DFT results

According to HSEsol, RuSe2 in Pnnm, No. 58 has a computed direct band gap of 1.908 eV.
According to HSE06, Sn2Ge2S7Se in P3m1, No. 156 has a computed direct band gap of 1.215 eV.
In experiments on unstrained GaAs (zincblende, F-43m), the band gap is 1.42 eV (300 K, spectroscopic ellipsometry). According to PBEsol+D3, WZ GaAs (-1.5% biaxial strain in the (0001) plane) has a computed direct band gap of 0.555 eV.
According to PBE0@PBE, MgCdS2 in R-3m, No. 166 (+1.5% biaxial strain in the (0001) plane) has a computed direct band gap of 3.105 eV.
According to HSE06@PBE, BaSn3O4 in Cm, No. 8 has a computed direct band gap of 1.492 eV.
According to PBE0@PBE, KAlSnO4 in P31c, No. 159 has a computed direct band gap of 5.246 eV.
At the HSE06 level, Ge4Te3Se in R3m, No. 160 shows a computed direct band gap of 0.328 eV.
According to PBE0@PBE, YLuAl2O6 in I-42m, No. 121 has a computed direct band gap of 6.402 eV.
According to PBEsol, GeSiO4 in P21 (+0.75% shear strain between [001] and [010]) has a computed direct band gap of 3.987 eV.
As measured, GeSe (orthorhombic layered, Pnma) has a smallest direct gap of 1.21 eV (300 K, photoreflectance). At the GW (G0W0 from PBE) level, rhombohedral GeSe in R3m shows a computed direct band gap of 0.579 eV.
According to PBEsol, Cd3ZnS2Se2 in Pm (+1.2% biaxial strain in the (001) plane) has a computed direct band gap of 0.765 eV.
According to revPBE, Zr3GeO8 in Immm, No. 71 has a computed direct band gap of 2.046 eV.
As measured, Ba2ScTaO6 (Fm-3m) has a band gap of 4.66 eV (powder, diffuse reflectance). According to LDA, Ba2ScTaO6 in P4/mmm, No. 123 has a computed direct band gap of 1.145 eV.
At the PBEsol level, Al2PAs in R3m, No. 160 (-1.2% biaxial strain in the (0001) plane) shows a computed direct band gap of 2.078 eV.
At the LDA level, Mo3WTe8 in Imm2, No. 44 shows a computed direct band gap of 0.940 eV.
According to LDA, GaAl5Sb6 in P3m1, No. 156 has a computed direct band gap of 0.756 eV.